Relaxed structures from a DFT study of Rh on Ti's site in BaTiO3 (P4mm)

They can include metastable forms and reference structures, such as a clean host or a free molecule. Learned potentials proposed many of the starting structures, and made any amorphous part.

A periodic cell (Ba26O78RhTi25, atomic moments summing to 0.9 μB), relaxed in r2SCAN with forces of up to 0.13 eV/Å left:
130
Lattice="11.9159 3.972 0 0 11.9159 -4.1134 3.972 0 12.3402" pbc="T T T"
Ti 1.985 9.905 -2.166
Ti 5.955 9.929 -2.163
Ti 9.931 9.922 -2.162
Ti 9.934 13.901 -2.166
O 5.956 7.949 -2.008
O 1.986 7.956 -2.017
O 3.971 9.938 -2.005
O 7.945 9.935 -2.009
O 11.918 9.934 -2.011
O 1.985 11.903 -2.025
O 5.955 11.922 -2.004
O 9.931 11.921 -2.011
O 7.941 13.905 -2.012
O 11.919 13.91 -2.007
O 1.983 1.986 0.029
Ba 3.944 3.944 -0.023
Ba 7.94 3.972 -0.043
Ba 3.972 7.939 -0.036
Ba 7.945 7.943 -0.039
Ba 11.938 7.916 -0.024
Ba 3.976 11.915 -0.031
Ba 7.945 11.912 -0.029
Ba 11.911 11.909 -0.035
O 5.975 1.985 0.106
O 1.985 5.976 0.102
O 5.956 5.956 0.113
O 9.909 5.956 0.101
O 1.986 9.927 0.113
O 5.957 9.931 0.116
O 9.931 9.925 0.111
O 9.929 13.902 0.112
Ti 5.975 1.983 1.948
Ti 1.98 5.974 1.946
Ti 5.944 5.956 1.95
Ti 9.901 5.955 1.946
Ti 9.925 9.926 1.949
Ti 1.984 9.935 1.953
Ti 5.954 9.927 1.959
Ti 9.927 13.898 1.955
Rh 1.985 1.984 2.074
O 3.985 1.986 2.089
O 1.986 3.985 2.087
O 5.954 3.969 2.107
O 9.931 3.975 2.106
O 3.969 5.952 2.106
O 7.947 5.955 2.1
O 11.902 5.957 2.086
O 1.987 7.938 2.101
O 5.956 7.939 2.103
O 9.933 7.938 2.107
O 3.972 9.929 2.103
O 7.947 9.926 2.105
O 11.921 9.923 2.106
O 5.957 11.915 2.11
O 9.935 11.913 2.103
O 11.922 13.901 2.101
Ba 3.975 3.971 4.084
Ba 7.94 3.969 4.089
Ba 11.911 3.972 4.08
Ba 3.971 7.944 4.086
Ba 7.939 7.944 4.085
Ba 11.91 7.943 4.082
Ba 3.981 11.919 4.093
Ba 7.935 11.92 4.091
Ba 11.915 11.916 4.085
O 1.986 1.985 4.213
O 5.961 1.983 4.234
O 5.958 5.953 4.223
O 9.924 5.956 4.225
O 5.957 9.921 4.221
O 9.932 9.927 4.226
O 13.901 9.929 4.223
O 9.938 13.898 4.22
O 13.904 13.902 4.221
Ti 5.955 1.982 6.078
Ti 5.952 5.959 6.068
Ti 9.921 5.956 6.068
Ti 13.898 5.958 6.088
Ti 5.952 9.93 6.069
Ti 9.921 9.933 6.068
Ti 13.896 9.928 6.064
Ti 9.924 13.898 6.066
Ti 13.9 13.908 6.065
O 3.97 1.984 6.216
O 7.948 1.983 6.222
O 5.957 3.969 6.222
O 9.934 3.971 6.217
O 13.904 3.975 6.212
O 3.972 5.952 6.217
O 7.945 5.954 6.219
O 11.92 5.955 6.21
O 5.957 7.937 6.213
O 9.932 7.942 6.219
O 13.902 7.939 6.213
O 3.973 9.929 6.218
O 7.947 9.927 6.218
O 11.919 9.926 6.217
O 5.957 11.9 6.207
O 9.933 11.914 6.217
O 13.904 11.915 6.218
O 11.924 13.902 6.214
Ba 3.979 3.964 8.203
Ba 7.936 3.96 8.203
Ba 11.91 3.969 8.196
Ba 3.97 7.946 8.189
Ba 7.943 7.946 8.191
Ba 11.91 7.944 8.195
Ba 7.918 11.94 8.207
Ba 11.913 11.914 8.19
O 5.958 5.964 8.334
O 9.927 5.957 8.336
O 13.893 5.957 8.316
O 5.958 9.914 8.33
O 9.928 9.933 8.34
O 13.902 9.927 8.338
O 13.902 13.906 8.339
O 5.956 1.983 8.368
Ti 5.954 1.979 10.24
Ti 5.955 5.944 10.177
Ti 9.922 5.952 10.178
Ti 13.898 5.956 10.174
O 3.955 1.987 10.314
O 7.96 1.984 10.319
O 5.958 3.987 10.318
O 9.93 3.973 10.331
O 13.901 3.976 10.325
O 7.944 5.962 10.331
O 11.913 5.96 10.321
O 13.899 7.944 10.326
Ba 3.997 0.024 12.317

A periodic cell (Ba26O78RhTi25, charge +2, atomic moments summing to 2.7 μB), relaxed in r2SCAN with forces of up to 0.10 eV/Å left:
130
Lattice="11.9159 3.972 0 0 11.9159 -4.1134 3.972 0 12.3402" pbc="T T T"
Ti 5.969 9.927 -2.155
Ti 9.934 9.921 -2.163
Ti 9.993 13.896 -2.157
Ti 2.011 9.83 -2.139
O 1.988 7.966 -2.001
O 5.954 7.954 -2.002
O 3.961 9.947 -1.995
O 7.945 9.939 -2.007
O 11.924 9.932 -2
O 5.948 11.932 -1.994
O 9.937 11.929 -2.006
O 1.984 11.979 -1.982
O 7.935 13.91 -2.009
O 11.921 13.919 -1.999
Ba 3.974 3.963 -0.016
Ba 7.944 3.977 -0.04
Ba 3.984 7.944 -0.025
Ba 7.935 7.943 -0.036
Ba 11.907 7.937 -0.016
Ba 3.99 11.911 -0.01
Ba 7.955 11.904 -0.022
Ba 11.902 11.908 -0.025
O 5.948 1.991 0.134
O 1.989 5.945 0.135
O 5.954 5.955 0.128
O 9.943 5.959 0.128
O 1.985 9.938 0.108
O 5.961 9.927 0.123
O 9.935 9.919 0.122
O 9.931 13.899 0.116
O 1.985 1.991 0.179
Ti 6.068 1.984 1.974
Ti 5.894 5.959 1.963
Ti 9.824 5.955 1.973
Ti 1.955 6.057 1.975
Ti 5.951 9.929 1.958
Ti 9.912 9.925 1.96
Ti 1.981 9.985 1.951
Ti 9.928 13.9 1.952
Rh 1.987 1.989 2.073
O 3.912 1.99 2.127
O 1.989 3.917 2.131
O 5.95 3.971 2.121
O 9.944 3.98 2.118
O 3.974 5.946 2.117
O 7.962 5.955 2.108
O 11.979 5.961 2.126
O 1.989 7.927 2.105
O 5.959 7.937 2.116
O 9.946 7.934 2.119
O 3.97 9.925 2.106
O 7.953 9.921 2.11
O 11.934 9.917 2.117
O 5.959 11.914 2.107
O 9.939 11.911 2.109
O 11.929 13.897 2.105
Ba 3.983 3.983 4.11
Ba 7.945 3.972 4.101
Ba 11.901 3.972 4.107
Ba 3.976 7.961 4.099
Ba 7.936 7.956 4.096
Ba 11.898 7.96 4.108
Ba 3.972 11.91 4.083
Ba 7.953 11.909 4.082
Ba 11.902 11.931 4.095
O 1.987 1.988 4.181
O 5.954 1.985 4.214
O 5.963 5.964 4.231
O 9.939 5.962 4.221
O 5.96 9.938 4.241
O 9.929 9.935 4.237
O 13.906 9.927 4.218
O 9.926 13.905 4.236
O 13.903 13.908 4.228
Ti 5.964 1.983 6.058
Ti 5.951 5.958 6.067
Ti 9.92 5.965 6.068
Ti 13.899 5.986 6.108
Ti 5.956 9.925 6.078
Ti 9.922 9.937 6.075
Ti 13.893 9.951 6.063
Ti 9.925 13.9 6.072
Ti 13.9 13.915 6.066
O 3.965 1.982 6.207
O 7.945 1.982 6.213
O 5.96 3.97 6.219
O 9.938 3.971 6.219
O 13.905 3.968 6.209
O 3.977 5.957 6.217
O 7.954 5.959 6.217
O 11.935 5.957 6.211
O 5.962 7.948 6.233
O 9.936 7.944 6.225
O 13.906 7.933 6.21
O 3.976 9.941 6.23
O 7.947 9.938 6.234
O 11.926 9.932 6.219
O 5.959 11.935 6.231
O 9.929 11.923 6.233
O 13.907 11.916 6.216
O 11.919 13.91 6.227
Ba 3.969 3.979 8.191
Ba 7.956 3.973 8.189
Ba 11.906 3.974 8.201
Ba 3.973 7.933 8.191
Ba 7.953 7.936 8.194
Ba 11.91 7.951 8.201
Ba 7.948 11.921 8.213
Ba 11.928 11.915 8.195
O 5.959 1.986 8.319
O 9.933 5.96 8.345
O 13.907 5.96 8.299
O 9.928 9.94 8.35
O 13.907 9.929 8.341
O 13.913 13.912 8.349
O 5.963 5.952 8.353
O 5.959 9.947 8.364
Ti 5.958 1.963 10.13
Ti 5.959 5.894 10.184
Ti 9.923 5.953 10.181
Ti 13.897 5.958 10.168
O 3.982 1.994 10.328
O 7.932 1.994 10.342
O 5.959 3.973 10.342
O 9.927 3.981 10.341
O 13.91 3.985 10.329
O 7.942 5.962 10.344
O 11.93 5.965 10.327
O 13.909 7.946 10.328
Ba 3.974 0.01 12.317

A periodic cell (Ba12O36RhTi11, charge +3), relaxed in HSE06 with forces of up to 0.14 eV/Å left:
60
Lattice="-3.972 -7.944 -4.1134 3.972 -7.944 4.1134 -7.944 3.972 4.1134" pbc="T T T"
Ti -6.12 -5.991 -2.119
O -1.964 -11.894 -2.012
O -3.954 -9.909 -2.007
O -5.915 -7.907 -1.971
O -1.991 -7.863 -2.034
O -7.914 -5.954 -1.999
O -1.974 -4.04 -2.036
O -3.779 -5.944 -1.864
Ba -3.98 -7.972 0.007
Ba -0.014 -7.978 -0.016
Ba -7.941 -3.967 -0.031
Ba -3.968 -3.933 0.006
O -5.954 -9.93 0.102
O -9.917 -5.96 0.149
O -5.95 -5.934 0.134
O -1.972 -5.948 0.113
O -1.95 -1.967 0.127
O -1.916 -13.888 0.203
O -1.985 -9.933 0.154
O -6.006 -1.969 0.193
Ti -2.051 -9.99 1.949
Ti -6.007 -9.947 1.868
Ti -9.892 -6.065 1.933
Ti -5.961 -5.951 1.936
Ti -2.027 -6 1.938
Ti -1.871 -2.01 1.929
Rh -9.926 -1.979 2.03
Ti -5.782 -1.968 1.986
O -5.95 -11.906 2.112
O -7.896 -9.919 2.113
O -3.949 -9.927 2.124
O 0.061 -9.926 2.13
O -5.945 -7.923 2.102
O -1.963 -7.89 2.113
O 2.013 -7.941 2.106
O -7.961 -5.941 2.116
O -3.944 -5.938 2.095
O 0.072 -5.947 2.112
O -5.978 -3.956 2.136
O -1.956 -3.929 2.1
O -3.982 -1.971 2.09
O -5.981 -0.011 2.142
O -1.946 -11.897 2.151
O -8.125 -1.994 2.239
Ba -7.943 -7.926 4.079
Ba -3.969 -7.923 4.057
Ba -0.014 -7.931 4.07
Ba -3.963 -3.985 4.058
Ba -0.016 -3.997 4.076
Ba -7.94 0.018 4.093
Ba -3.955 -0.001 4.083
O -5.953 -1.982 4.238
O -5.955 -9.921 4.328
O -1.991 -5.959 4.251
O -5.95 -5.947 4.268
Ti -6 -1.993 6.031
Ti -2.093 -5.958 6.053
Ti -6.017 -5.847 6.061
O -3.946 -5.964 6.232
Ba -3.971 -3.967 8.188

A periodic cell (Ba12O36RhTi11, charge +3, net moment 2 μB), relaxed in HSE06:
60
Lattice="-3.972 -7.944 -4.1134 3.972 -7.944 4.1134 -7.944 3.972 4.1134" pbc="T T T"
Ti -6.114 -6.022 -2.167
O -1.955 -11.887 -1.982
O -3.948 -9.897 -1.992
O -5.935 -7.898 -1.99
O -7.937 -5.974 -2.017
Rh -2.038 -5.955 -2.005
O -1.932 -4.078 -1.956
O -1.95 -7.825 -1.941
O -3.878 -5.943 -1.941
Ba -3.996 -7.97 0.003
Ba 0 -7.974 0.031
Ba -7.953 -3.987 -0.05
Ba -3.975 -3.96 -0.015
O -5.97 -9.923 0.11
O -1.976 -9.926 0.148
O -5.973 -5.942 0.146
O -1.965 -5.94 0.064
O -5.935 -1.968 0.101
O -1.94 -1.972 0.121
O -1.964 -13.895 0.156
O -9.909 -5.942 0.193
Ti -6.019 -9.951 1.874
Ti -6.013 -5.992 1.936
Ti -5.805 -1.974 1.899
Ti -1.902 -2.027 1.922
Ti -2.058 -10.023 1.961
Ti -9.9 -6.078 1.983
Ti -2.051 -6.006 1.963
O -5.942 -11.911 2.107
O -1.972 -11.892 2.125
O -7.875 -9.919 2.146
O -3.943 -9.918 2.12
O 0.08 -9.938 2.119
O -5.942 -7.915 2.11
O -1.969 -7.852 2.099
O 2.022 -7.946 2.121
O -7.939 -5.941 2.141
O -3.937 -5.911 2.08
O 0.062 -5.938 2.104
O -6.023 -3.903 2.112
O -1.954 -3.915 2.093
O -3.971 -1.967 2.072
O -6.011 -0.027 2.105
O -7.926 -1.987 2.15
Ba -3.98 -7.93 4.044
Ba -3.992 -3.962 4.047
Ba -7.929 -11.91 4.1
Ba -7.934 -7.943 4.112
Ba -0.016 -7.936 4.054
Ba -0.025 -3.987 4.076
Ba -7.915 0.016 4.129
Ba -3.986 -0.011 4.066
O -2.01 -5.946 4.221
O -5.927 -5.959 4.283
O -5.923 -1.973 4.29
O -5.918 -9.93 4.391
Ti -2.093 -5.94 6.028
Ti -6 -5.838 6.082
Ti -6.001 -1.99 6.064
O -3.934 -5.959 6.238

A periodic cell (Ba12O36RhTi11, charge +2, net moment 3 μB), relaxed in HSE06 with forces of up to 0.22 eV/Å left:
60
Lattice="-3.972 -7.944 -4.1134 3.972 -7.944 4.1134 -7.944 3.972 4.1134" pbc="T T T"
Ti -6.095 -5.964 -2.17
Rh -1.98 -5.957 -2.051
O -1.972 -11.893 -2.007
O -3.964 -9.923 -2.004
O -5.941 -7.937 -2
O -1.976 -7.856 -1.972
O -7.909 -5.956 -2.02
O -3.852 -5.956 -1.978
O -1.969 -4.056 -1.975
Ba -3.995 -7.954 -0.023
Ba -7.957 -3.955 -0.034
Ba -3.986 -3.962 -0.032
O -5.97 -9.933 0.106
O -1.982 -9.934 0.128
O -5.961 -5.952 0.131
O -1.979 -5.955 0.09
O -1.963 -1.978 0.122
O -1.967 -13.898 0.151
O -9.916 -5.943 0.167
O -5.977 -1.979 0.152
Ti -2.039 -9.957 1.926
Ti -5.998 -9.943 1.878
Ti -9.921 -6.064 1.949
Ti -5.994 -5.969 1.924
Ti -2.031 -5.978 1.936
Ti -5.847 -1.993 1.939
Ti -1.923 -1.987 1.917
O -5.949 -11.908 2.104
O -1.965 -11.912 2.118
O -7.924 -9.928 2.104
O -3.955 -9.929 2.094
O 0.043 -9.933 2.117
O 2.005 -7.958 2.107
O -5.951 -7.946 2.103
O -1.973 -7.922 2.094
O -7.941 -5.956 2.118
O -3.941 -5.956 2.085
O 0.043 -5.955 2.097
O -5.967 -3.963 2.116
O -1.976 -3.961 2.088
O -8.036 -1.988 2.134
O -4 -1.983 2.08
O -5.965 0.006 2.115
Ba -3.978 -3.983 4.044
Ba -7.926 -11.894 4.09
Ba -7.932 -7.958 4.098
Ba -3.988 -7.954 4.06
Ba -0.028 -7.935 4.054
Ba -7.95 -3.985 4.08
Ba -0.032 -3.99 4.064
Ba -7.939 0.001 4.076
Ba -3.975 -0.005 4.059
O -2.003 -5.959 4.227
O -5.944 -9.928 4.327
O -5.945 -5.971 4.276
O -5.958 -1.985 4.253
Ti -2.086 -5.967 6.032
Ti -5.985 -1.995 6.04
Ti -6.013 -5.859 6.063
O -3.947 -5.96 6.228

A periodic cell (Ba12O36RhTi11, charge +1, net moment 2 μB), relaxed in HSE06 with forces of up to 0.16 eV/Å left:
60
Lattice="-3.972 -7.944 -4.1134 3.972 -7.944 4.1134 -7.944 3.972 4.1134" pbc="T T T"
Ti -6.099 -5.96 -2.154
O -1.978 -11.909 -2.007
O -3.967 -9.941 -2.01
O -1.974 -7.976 -2.012
O -5.938 -7.928 -1.982
O -7.924 -5.964 -2.013
O -3.847 -5.958 -1.964
Rh -1.982 -5.959 -2.041
O -1.976 -3.94 -2.014
Ba -3.972 -7.956 -0.03
Ba -3.97 -3.968 -0.038
Ba -7.978 -3.937 -0.017
O -5.958 -9.933 0.129
O -1.983 -9.943 0.148
O -9.924 -5.975 0.131
O -5.954 -5.951 0.128
O -1.98 -5.956 0.107
O -5.963 -1.979 0.149
O -1.974 -1.968 0.143
O -1.976 -13.9 0.163
Ti -2.018 -9.951 1.933
Ti -5.983 -9.939 1.911
Ti -9.917 -5.99 1.925
Ti -5.98 -5.969 1.926
Ti -5.846 -1.989 1.939
Ti -1.927 -1.986 1.926
Ti -2.018 -5.976 1.951
O -5.948 -11.925 2.097
O -1.962 -11.927 2.13
O -7.927 -9.929 2.098
O -3.96 -9.939 2.102
O 0.016 -9.918 2.11
O -5.946 -7.941 2.094
O -1.981 -7.927 2.102
O 1.995 -7.943 2.106
O -7.926 -5.971 2.102
O 0.015 -5.955 2.101
O -3.952 -5.95 2.094
O -1.983 -3.959 2.101
O -5.967 -3.947 2.114
O -8.036 -1.987 2.14
O -3.984 -1.974 2.098
O -5.97 -0.004 2.114
Ba -0.008 -7.938 4.048
Ba -7.925 -11.88 4.091
Ba -7.929 -7.975 4.088
Ba -4.008 -7.974 4.078
Ba -7.955 -3.989 4.074
Ba -3.977 -3.98 4.064
Ba -0.011 -3.979 4.06
Ba -7.952 0.005 4.072
Ba -3.978 0 4.082
O -1.992 -5.962 4.231
O -5.957 -5.94 4.242
O -5.961 -1.982 4.24
O -5.952 -9.932 4.272
Ti -2.078 -5.96 6.039
Ti -6.005 -5.934 6.038
Ti -5.982 -1.994 6.033
O -3.952 -5.944 6.214

A periodic cell (Ba12O36RhTi11, net moment 1 μB), relaxed in HSE06 with forces of up to 0.14 eV/Å left:
60
Lattice="-3.972 -7.944 -4.1134 3.972 -7.944 4.1134 -7.944 3.972 4.1134" pbc="T T T"
Ti -6.003 -5.957 -2.184
O -1.984 -11.906 -2.004
O -3.96 -9.929 -2.006
O -5.95 -7.938 -1.996
O -1.983 -7.948 -2.024
O -7.927 -5.959 -2.016
O -3.968 -5.958 -2.021
Rh -1.99 -5.958 -2.042
O -1.979 -3.966 -2.027
Ba -3.98 -3.973 -0.054
Ba -3.99 -7.954 -0.042
Ba -7.983 -3.944 -0.026
O -2.006 -13.9 0.13
O -1.979 -9.929 0.135
O -9.928 -5.979 0.127
O -1.993 -5.954 0.097
O -5.961 -5.947 0.136
O -5.935 -1.982 0.117
O -1.979 -1.98 0.14
O -5.958 -9.928 0.175
Ti -2.014 -9.94 1.931
Ti -9.939 -5.987 1.929
Ti -5.976 -5.96 1.933
Ti -2.008 -5.972 1.934
Ti -5.947 -1.989 1.917
Ti -1.989 -1.988 1.929
Ti -5.982 -9.929 1.998
O -5.953 -11.936 2.099
O -1.975 -11.912 2.11
O -7.955 -9.929 2.1
O -3.944 -9.928 2.098
O 0.03 -9.927 2.1
O -5.954 -7.925 2.103
O -1.978 -7.928 2.096
O 1.992 -7.948 2.106
O -7.94 -5.955 2.106
O -3.956 -5.953 2.094
O -0.001 -5.954 2.092
O -5.953 -3.954 2.107
O -1.981 -3.965 2.102
O -7.93 -1.983 2.079
O -3.969 -1.982 2.1
O -5.954 -0.003 2.102
Ba -7.917 -11.882 4.093
Ba -7.921 -7.974 4.093
Ba -4.01 -7.973 4.085
Ba -0.008 -7.94 4.06
Ba -7.955 -3.974 4.054
Ba -3.966 -3.962 4.065
Ba -0.02 -3.964 4.072
Ba -7.952 0.003 4.054
Ba -3.967 -0.005 4.067
O -5.958 -9.932 4.162
O -1.987 -5.961 4.224
O -5.953 -5.933 4.236
O -5.964 -1.981 4.253
Ti -2.02 -5.958 6.035
Ti -5.98 -5.927 6.035
Ti -5.972 -1.984 6.046
O -3.958 -5.96 6.213

A periodic cell (Ba12O36RhTi11, charge -1), relaxed in HSE06:
60
Lattice="-3.972 -7.944 -4.1134 3.972 -7.944 4.1134 -7.944 3.972 4.1134" pbc="T T T"
Ti -5.95 -5.955 -2.169
O -1.985 -11.928 -1.992
O -3.978 -9.951 -1.999
O -5.97 -7.957 -1.99
O -1.989 -8.024 -2.019
O -7.946 -5.954 -2.001
O -4.047 -5.96 -2.014
Rh -1.986 -5.96 -2.033
Ba -3.977 -3.972 -0.052
Ba -3.988 -7.957 -0.044
Ba -7.987 -3.942 -0.02
O -2.01 -13.9 0.136
O -1.978 -9.934 0.136
O -9.931 -5.985 0.129
O -5.965 -5.951 0.138
O -1.993 -5.958 0.101
O -5.932 -1.983 0.119
O -1.983 -1.98 0.14
O -5.954 -9.93 0.177
Ti -1.994 -9.939 1.94
Ti -9.943 -5.951 1.941
Ti -5.976 -5.96 1.941
Ti -2.005 -5.97 1.935
Ti -5.981 -1.993 1.93
Ti -2.001 -1.985 1.941
Ti -5.964 -9.932 2.017
O -5.947 -11.929 2.105
O -1.996 -11.9 2.119
O 1.988 -11.837 2.093
O -7.953 -9.929 2.105
O -3.948 -9.921 2.103
O 0.003 -9.91 2.104
O -5.946 -7.927 2.109
O -1.986 -7.929 2.101
O 1.991 -7.929 2.119
O -7.925 -5.974 2.113
O -3.956 -5.963 2.099
O -0.009 -5.958 2.092
O -5.938 -3.974 2.11
O -1.989 -3.981 2.105
O -7.866 -1.986 2.085
O -3.956 -1.994 2.112
O -5.938 0.006 2.106
Ba -7.913 -11.879 4.097
O -5.955 -9.931 4.145
Ba -7.914 -7.982 4.096
Ba -4.009 -7.977 4.095
Ba 0 -7.939 4.071
Ba -7.948 -3.976 4.06
Ba -3.963 -3.964 4.081
Ba -0.011 -3.967 4.077
Ba -7.948 0.005 4.06
Ba -3.969 -0.007 4.077
O -1.983 -5.962 4.228
O -5.951 -5.93 4.238
O -5.959 -1.984 4.249
Ti -5.961 -5.967 6.049
Ti -1.987 -5.964 6.045
Ti -5.965 -1.986 6.054
O -3.951 -5.942 6.22

A periodic cell (Ba12O36RhTi11, charge -2, net moment 1 μB), relaxed in HSE06 with forces of up to 0.21 eV/Å left:
60
Lattice="-3.972 -7.944 -4.1134 3.972 -7.944 4.1134 -7.944 3.972 4.1134" pbc="T T T"
Ti -5.916 -5.982 -2.151
O -2.003 -11.938 -1.986
O -3.97 -9.952 -1.999
O -1.994 -8.054 -2.018
O -5.98 -7.912 -1.989
Rh -1.991 -5.961 -2.03
O -7.984 -5.944 -1.983
O -4.075 -5.948 -1.997
O -5.961 -9.914 0.015
Ba -3.976 -7.965 -0.03
Ba -7.979 -3.956 -0.007
Ba -3.949 -3.982 -0.011
Ba -0.028 -3.975 -0.02
O -2.004 -13.89 0.143
O -1.956 -9.936 0.144
O -9.937 -5.982 0.118
O -5.969 -5.921 0.138
O -5.95 -1.999 0.123
O -1.985 -1.984 0.17
O -2.006 -5.976 0.285
Ti -9.93 -5.942 1.948
Ti -6.001 -2.023 1.946
Ti -1.956 -9.963 1.959
O -3.965 -9.926 2.043
Ti -5.95 -5.985 1.952
Ti -1.97 -6.01 2.047
O -2.013 -11.886 2.136
O 1.977 -11.814 2.117
Ti -5.923 -9.971 2.055
O -0.023 -9.914 2.13
O -5.96 -7.9 2.053
O 1.967 -7.921 2.14
O -7.943 -5.979 2.119
O -5.949 -3.961 2.128
O -7.855 -1.987 2.094
O -3.976 -1.988 2.118
Ti -2.003 -2.029 2.057
O -5.953 0.014 2.124
O -2.008 -7.96 2.172
O -4.013 -5.965 2.169
O -0.03 -5.969 2.163
O -2.002 -3.965 2.158
O -5.971 -9.925 3.86
Ba -7.933 -11.907 4.104
Ba -7.911 -7.983 4.084
Ba -4.019 -7.991 4.113
Ba 0.029 -7.978 4.115
Ba -7.954 -3.981 4.071
Ba -3.973 -3.967 4.11
Ba 0.003 -3.966 4.098
Ba -3.958 -0.027 4.096
O -2.004 -5.993 4.256
O -5.978 -5.937 4.264
O -6.004 -1.989 4.254
Ti -5.939 -5.986 6.093
Ti -1.966 -6 6.074
Ti -5.937 -1.991 6.069
O -3.978 -5.935 6.246
O -1.991 -3.985 6.161
O -4.027 -1.989 6.163

A periodic cell (Ba12O36RhTi11, charge -3), relaxed in HSE06 with forces of up to 0.19 eV/Å left:
60
Lattice="-3.972 -7.944 -4.1134 3.972 -7.944 4.1134 -7.944 3.972 4.1134" pbc="T T T"
Ti -5.886 -5.981 -2.143
O -2.005 -11.937 -1.995
O -3.963 -9.942 -2.006
O -1.969 -8.072 -2.034
O -5.973 -7.894 -2.004
O -7.995 -5.939 -1.981
O -4.071 -5.948 -1.993
Ba -3.941 -11.917 -0.009
O -5.962 -9.873 -0.048
Ba -3.934 -7.927 -0.038
Ba -3.921 -4.004 0.004
Ba -0.057 -4.015 -0.007
Ba -7.987 -3.947 -0.008
O -1.983 -13.879 0.129
O -1.947 -9.931 0.144
O -9.941 -5.98 0.092
O -5.965 -5.897 0.126
O -5.957 -2.013 0.11
O -1.98 -1.983 0.142
O -2.119 -5.931 0.443
Ti -9.92 -5.94 1.947
Ti -5.902 -9.986 1.992
Ti -1.944 -9.969 1.976
O -3.959 -9.93 2.023
O -5.963 -7.886 1.993
Ti -5.935 -5.998 1.958
Ti -6 -2.037 1.956
O -2.008 -11.885 2.13
O 2.001 -11.813 2.113
O -0.028 -9.925 2.144
O 1.965 -7.907 2.139
O -7.951 -5.985 2.114
Ti -1.943 -6.04 2.147
O -5.953 -3.959 2.127
Rh -9.896 -2.008 2.074
O -7.83 -1.996 2.089
O -3.972 -1.983 2.109
Ti -1.989 -2.043 2.079
O -5.96 0.02 2.12
O -2.001 -7.983 2.211
O -4.059 -5.973 2.245
O -0.023 -5.972 2.195
O -1.988 -3.932 2.206
O -6.063 -9.871 3.72
Ba -7.913 -11.895 4.107
Ba -7.891 -7.991 4.079
Ba -4.05 -8.022 4.122
Ba 0.051 -7.992 4.14
Ba -7.971 -3.957 4.072
Ba -3.993 -3.98 4.108
Ba -3.959 -0.02 4.083
O -6.024 -1.988 4.232
O -2.029 -5.997 4.272
O -6.008 -5.938 4.269
Ti -5.936 -6.008 6.122
Ti -1.96 -6.01 6.1
O -1.992 -3.984 6.122
Ti -5.925 -2.001 6.063
O -4.048 -1.992 6.094
O -3.986 -5.931 6.252

A periodic cell (Ba12O36RhTi11, charge -3), relaxed in HSE06 with forces of up to 0.21 eV/Å left:
60
Lattice="-3.972 -7.944 -4.1134 3.972 -7.944 4.1134 -7.944 3.972 4.1134" pbc="T T T"
Ti -5.924 -5.987 -2.136
O -3.975 -9.972 -2.001
O -1.992 -8.148 -2.013
O -5.995 -7.893 -1.992
Rh -1.981 -5.968 -2.043
O -8.018 -5.919 -1.973
O -4.149 -5.925 -1.975
Ba -3.949 -7.952 -0.05
Ba -3.955 -11.919 -0.009
O -5.958 -9.898 -0.029
Ba -11.892 -3.968 0.016
Ba -7.98 -3.959 0.018
Ba -3.93 -4.003 -0.024
Ba -0.045 -4.001 -0.035
O -2.012 -13.883 0.131
O -9.95 -6.004 0.09
O -5.988 -5.915 0.132
O -5.935 -2.004 0.1
O -1.958 -9.949 0.151
O -1.981 -1.963 0.151
O -2.048 -5.97 0.341
Ti -9.928 -5.974 1.944
Ti -5.973 -2.042 1.945
Ti -5.896 -9.987 2.037
Ti -1.946 -9.966 1.977
O -3.979 -9.917 2.04
O -5.96 -7.898 2.032
Ti -5.931 -6.008 1.958
O -2.036 -11.867 2.14
O 1.981 -11.726 2.123
O -0.038 -9.894 2.128
O 1.961 -7.891 2.147
O -7.947 -6.005 2.116
Ti -1.943 -6.04 2.088
O -5.937 -3.962 2.115
O 1.961 -4.019 2.133
Ti -1.995 -2.059 2.074
O -7.766 -1.978 2.104
O -3.953 -1.984 2.122
O -5.943 0.032 2.106
O -2.022 -7.966 2.188
O -4.042 -5.975 2.191
O -0.046 -5.971 2.172
O -2.01 -3.949 2.167
O -5.998 -9.904 3.817
Ba -7.964 -3.968 4.045
Ba -7.895 -7.987 4.101
Ba -4.022 -7.999 4.133
Ba 0.04 -7.984 4.128
Ba -3.975 -3.986 4.108
Ba -3.954 -0.024 4.097
O -5.994 -5.911 4.246
O -5.987 -1.989 4.24
O -2.016 -5.984 4.253
Ti -5.932 -5.962 6.1
Ti -1.956 -6.007 6.095
O -1.99 -3.963 6.144
Ti -5.916 -1.996 6.07
O -4.034 -1.988 6.144
O -3.976 -5.904 6.239
